First-principles data

Q: What does r2SCAN+rVV10 give for chalcocyanite (CuSO₄)?
A: The length of lattice vector a is 8.380 angstrom, the unit-cell parameter b is 6.604 angstrom and the lattice parameter c is 4.823 angstrom.
Measurements on CuSO4 (Pnma) find a = 8.39, b = 6.69, c = 4.83 Å (diffraction, on the paper's own axes).